Calculated properties

| compound | symmetry | case | functional | remark | result | lab value |
|---|---|---|---|---|---|---|
| CsTlTe | P3m1 | zinc atom occupying a thallium lattice site, 1 in every 9 substituted | PET-OMat-S (machine-learned potential) | - | energy of substitution 0.20 eV | - |
| Sr₄GeTeI₂ | P2/m | antimony atom occupying a germanium lattice site, 1 in every 4 substituted | rev-vdW-DF2 | doubtful: it includes the strain energy of another functional's geometry | energy of substitution -1.06 eV | - |
| Fe₂Co₂Ni | I4mm | - | r²SCAN | - | mean atomic volume 11.2 Å³ per atom | - |
| CaBi2S4 | R-3m | sheet, 1 layer | HSE06+D3 | - | cleavage energy 0.22 J/m² | - |
| TiTaCo₂ | P4/mmm | (110)-oriented surface, d_slab = 4.0 Å | MS0 | - | D(E) averaged from about 0.2 eV below to about 0.2 eV above E_F 1.045 states/eV per atom | - |
| CaY₃Ag₄ | P4/mmm | - | SOGGA | - | D(E) averaged from about 0.4 eV below to about 0.4 eV above E_F 0.739 states/eV per atom | - |
| Ca₉Sn₃O₂ | P3̄m1 | neutral missing calcium atom (14-fold site), 28-atom cell, chemical potentials of the pure elements | r²SCAN | - | defect formation enthalpy ΔH_f 1.68 eV | - |
| W₂MoSe₂Te₄ | P6̄m2 | - | TM | - | theoretical widest band gap in the vicinity of the Fermi level 0.231 eV; theoretical electronic gap between occupied and empty levels 0.231 eV | - |
| Nb₃N₂ | R3̄c | neutral missing niobium atom, 40 atoms/cell | HSE06 | - | D(E) averaged from about 0.4 eV below to about 0.4 eV above E_F 0.286 states/eV per atom | - |
| ScOsGe | P6̄2m | (101̄0)-oriented surface, d_slab = 12.0 Å | r²SCAN | - | theoretical band gap 0.00 eV | - |
| Ni₆Cu₃Sn₂Sb | P3̄m1 | lithium atom occupying a nickel lattice site (next to 4 Cu, 1 Sb and 3 Sn), 1 in every 24 substituted | PBEsol | - | D(E) averaged from about 0.4 eV below to about 0.4 eV above E_F 0.530 states/eV per atom | - |
| MgTi₅ | P6̄m2 | (112̄0)-oriented surface, d_slab = 8.8 Å | r²SCAN | - | D(E) averaged from about 0.2 eV below to about 0.2 eV above E_F 1.045 states/eV per atom | - |
| silicon carbide | R3m | - | HISS | - | theoretical band gap 2.56 eV | SiC (4H, P63mc): band gap = 3.2 eV (scanning tunnelling spectroscopy) |
| V₃P | I4̄ | neutral carbon interstitial, 32 atoms/cell | r2SCAN-L | - | D(E) averaged from about 0.4 eV below to about 0.4 eV above E_F 0.815 states/eV per atom | - |
| Sc₃Rh₄Ga | R3̄m | silicon atom occupying a gallium lattice site, 1 in every 4 substituted | PBEsol | - | energy of substitution -0.04 eV | - |
| V₃Fe₂ | P4/mmm | - | PBEsol | - | D(E) averaged from about 0.2 eV below to about 0.2 eV above E_F 1.212 states/eV per atom; spin polarization ratio near the Fermi energy 44.04 %; maximum local spin moment 0.916 μ_B | - |
| Hf3GaN2 | P63/mmc | S substituting for N, 1 in 16 | HLE17 | - | D(E) averaged from about 0.4 eV below to about 0.4 eV above E_F 0.364 states/eV per atom | - |
| ZrSnS₂Se₂ | Cm | 2D sheet, layer count 1 | r2SCAN+D3(BJ) | doubtful | VBM depth below vacuum 6.41 eV | - |
| Al2Mo3W2 | R-3m | - | HSE06 | - | D(E) averaged from about 0.4 eV below to about 0.4 eV above E_F 0.549 states/eV per atom; enthalpy of mixing ΔH_mix from the R3̄m end members Al₂W₅ and Al₂Mo₅ -39.10 meV/atom | - |
| CaPtPdGa₂ | I4̄m2 | germanium atom occupying a gallium lattice site, 1 in every 10 substituted | r²SCAN | - | D(E) averaged from about 0.4 eV below to about 0.4 eV above E_F 0.447 states/eV per atom | - |
| Rb2NiBr5 | I4mm | - | r2SCAN+rVV10 | - | net magnetization 0.12 μB per atom | - |
| AgCu₄Bi | F4̄3m | palladium atom occupying a copper lattice site, 1 in every 16 substituted | r²SCAN | - | energy of substitution -0.48 eV | - |
| KYO₂ | P6₃/mmc | - | HSE06 | - | theoretical lowest direct bandgap 5.714 eV | - |
| Ta2W5 | R-3m | Mo substituting for W (next to 4 Ta and 4 W), 1 in 20 | HSE06 | - | D(E) averaged from about 0.4 eV below to about 0.4 eV above E_F 0.334 states/eV per atom | - |
| Sr₂Zn₂In₃Ga₃ | C2 | - | LDA | - | D(E) averaged from about 0.4 eV below to about 0.4 eV above E_F 0.336 states/eV per atom | - |
| silver selenate | Fddd | (001)-oriented surface, d_slab = 12.5 Å | HSE06 | - | average nearest-neighbour interatomic distance 1.851 Å; extent of the slab's atomic coordinates along the surface normal 11.47 Å; shortest interatomic contact 1.644 Å | - |
| Cd₄ZnS₄Se | R3m | (112̄0)-oriented surface, d_slab = 8.2 Å | r²SCAN | - | E_surf 0.44 J/m² | - |
| Tl₃SbAs₂Te₆ | C2/m | - | r²SCAN | - | mean separation ⟨d⟩ between arsenic and its 6 closest neighbors 2.938 Å; mean separation ⟨d⟩ between antimony and its 6 closest neighbors 3.077 Å | - |
| CaYPt₂ | Amm2 | (010)-oriented surface, d_slab = 9.6 Å | PBEsol | - | E_surf 1.33 J/m² | - |
| In₈N₃P₂As₃ | Pm | - | optB86b-vdW | - | theoretical electronic gap between occupied and empty levels 0.000 eV | - |
| chalcopyrite silver indium telluride | - | platinum atom occupying an indium lattice site, 1 in every 8 substituted | PET-OMAD-S (machine-learned potential) | - | energy of substitution 1.64 eV | - |
| Ir₂InGa | P4/mmm | - | MACE-MPA-0 (machine-learned potential) | - | formation energy per atom -0.24 eV atom⁻¹ | - |